Calculated properties

Formula & Symmetry & Case & Method & Bulk modulus B [GPa] & measured \\
\hline
EuPdPt & Imma, No. 74 & - & DFT (r2SCAN) & 124 & - \\
BeI2 & I-42d & no spin & r²SCAN+rVV10 & 17 & - \\
UO2 & Fm-3m & - & r²SCAN+U & 204 & bulk modulus 202.1 GPa \\
Y3Pt2AgIn3 & P-62m & - & DFT (r2SCAN) & 98 & - \\
HgCdTe$_2$ & Pbam, No. 55 & - & r²SCAN+rVV10 & 28 & - \\
LaPt$_2$Au$_3$ & P6/mmm, No. 191 & no spin & DFT (r2SCAN) & 149 & - \\
NiCoSiO$_4$ & Imma, No. 74 & - & r²SCAN+U & 218 & - \\
LaCu$_4$Si$_2$ & Cmmm, No. 65 & - & DFT (r2SCAN) & 118 & - \\
C15 TaCo2 & Fd-3m & - & DFT (r2SCAN) & 229 & - \\
MoSi2-type Hf$_2$Cu & I4/mmm, No. 139 & - & DFT (PBE) & 120 & - \\
ZrFe$_2$P$_2$ & I4/mmm, No. 139 & - & DFT (r2SCAN) & 206 & - \\
MoRe$_5$B$_2$ & Cm, No. 8 & no spin & DFT (r2SCAN) & 375 & - \\